First-principles data

compound	space group	case	theory	remark	result	measured
CsCl-type RuSi	Pm-3m	-	SCAN	doubtful: it includes the strain energy of another functional's geometry	formation energy -0.7 eV/atom	RuSi (phase not stated): formation enthalpy = -84.5 kJ/mol (298 K)
monoclinic Sc₂O₃	No. 12	-	rigid-ion Morse (force field)	-	mean atomic volume 12 Å³/atom	Sc2O3 (Ia-3): volume = 11.92 Å³/atom (diffraction)
Pb2SnSe3	P-3m1	neutral Sn vacancy, 24-atom cell, from the pure elements	PET-OMat-S (machine-learned potential)	-	E_form 1.4 eV	-
monoclinic Pb₆S₃Se₂Te	No. 12	(100) face, film 19.2 angstroms in thickness	PET-MAD-S 1.6 (machine-learned potential)	-	surface formation energy 0.4 J/m²	-
fcc Pd	-	(111) face, film 17.9 angstroms in thickness	WC	-	workfunction 5.4 eV	work function = 5.9 eV ((111) face)
monoclinic GeSi₅N₈	No. 6	Nᵢ⁰, 42-atom supercell	PBEsol	-	total spin magnetic moment of the cell 1 Bohr magnetons; maximum spin magnetic moment on a single atom 0.290 Bohr magnetons	-
CuAu-type LiBi	-	(110) face, film 11.8 angstroms in thickness	optB86b-vdW	-	DOS near EF (about ±0.2 eV) 0.400 states/eV per atom	-
HfSnS2Se2	Pm	-	LDA	-	formation energy -0.9 eV/atom	-
ZrSn3S8	P2/m	sheet, 2 layers	r2SCAN+D3(BJ)	-	cleavage energy Ecl 0.3 J/m²	-
monoclinic Sb₄Se₃Te₃	No. 8	nanosheet, layer count 2	LDA	doubtful	IP 4.9 eV	-
tetragonal WPt₃	No. 139	(100) face, film 3.9 angstroms in thickness	PBE	-	surface formation energy 2.0 J/m²	-
rhombohedral RbKTl₄Bi₂	No. 166	-	PET-OMat-S (machine-learned potential)	-	formation energy -0.2 eV/atom	-